We ran r²SCAN, at 300 K with vibrations on MgGeO₃ ilmenite and found that its phonon-corrected volume V at 300 K from the r2SCAN meta-GGA is 9.82 Å^3/atom. When it is measured, the volume is 9.67 Å³/atom (diffraction).
We ran r²SCAN, at 300 K with vibrations on ordered Hf₀.₃₇₅Zr₀.₆₂₅N in No. 166 and found that its phonon-corrected volume V at 300 K from the r2SCAN meta-GGA is 12.00 Å^3/atom.